Simulation summary

Task: estimate the r²SCAN+D3(BJ) result for 1T-VSe2.
Answer: lattice constant a 3.401 Å and lattice constant c 6.078 Å
Experiment gives it a = 3.355, c = 6.108 Å (1T trigonal, powder x-ray diffraction).

Task: estimate the rev-vdW-DF2 result for TiPo (space group No. 194) (remark: doubtful: it includes the strain energy of another functional's geometry).
Answer: energy of formation -0.20 eV/atom